{"compound": "hexagonal TiB2", "space_group": "P6/mmm, no. 191", "system": "constrained to the VB2 lattice", "method": "LDA", "density of electronic states g(E) within roughly 0.2 eV on either side of the Fermi level [states/eV per atom]": 0.093}
{"compound": "fcc Pd", "system": "ε = +2.4% along [001], all other strain components zero", "method": "r²SCAN", "density of electronic states g(E) within roughly 0.2 eV on either side of the Fermi level [states/eV per atom]": 2.103, "average band velocity magnitude at EF [10⁵ m/s]": 2.844, "unscreened plasma energy averaged over polarisation directions [eV]": 7.110, "Drude plasma frequency for light polarized in the basal plane [eV]": 7.105, "c-axis Drude plasma frequency [eV]": 7.120, "orientation-averaged ρλ product [10⁻¹⁶ Ω m²]": 4.462, "expt.": "unstrained Pd (Fm-3m): plasma energy 5.46 eV (Drude fit by eye to infrared optical constants), plasma energy 6.5 eV (crystalline, Drude range up to 0.16 eV, damping 0.16 eV, optical), plasma energy 5.67 eV (from infrared Drude fit, optical)"}
{"compound": "cubic TiNi2Sn", "space_group": "Fm-3m, no. 225", "system": "at 2 GPa", "method": "LDA", "density of electronic states g(E) within roughly 0.2 eV on either side of the Fermi level [states/eV per atom]": 0.617, "average band velocity magnitude at EF [10⁵ m/s]": 3.227}
{"compound": "L21 ScNi2Sn", "method": "GGA-PBEsol", "density of electronic states g(E) within roughly 0.2 eV on either side of the Fermi level [states/eV per atom]": 0.634, "average band velocity magnitude at EF [10⁵ m/s]": 3.759, "Voigt–Reuss–Hill shear modulus [GPa]": 57.69, "aggregate Young's modulus Y (VRH) [GPa]": 152.7, "C11 [GPa]": 190.4, "C12 [GPa]": 120.6}
{"compound": "hcp Pb", "space_group": "P63/mmc", "method": "r²SCAN", "density of electronic states g(E) within roughly 0.2 eV on either side of the Fermi level [states/eV per atom]": 0.542, "average band velocity magnitude at EF [10⁵ m/s]": 10.64}
{"compound": "tetragonal HfAl2", "space_group": "I4/mmm, no. 139", "method": "PW91", "density of electronic states g(E) within roughly 0.2 eV on either side of the Fermi level [states/eV per atom]": 0.440, "average band velocity magnitude at EF [10⁵ m/s]": 5.703}
{"compound": "NiCu2Al", "space_group": "F-43m", "method": "GGA-PBE", "density of electronic states g(E) within roughly 0.2 eV on either side of the Fermi level [states/eV per atom]": 0.409, "average band velocity magnitude at EF [10⁵ m/s]": 8.073}
{"compound": "tetragonal TiAgAl2", "space_group": "P4/mmm, no. 123", "method": "PW91", "density of electronic states g(E) within roughly 0.2 eV on either side of the Fermi level [states/eV per atom]": 0.495, "average band velocity magnitude at EF [10⁵ m/s]": 4.526}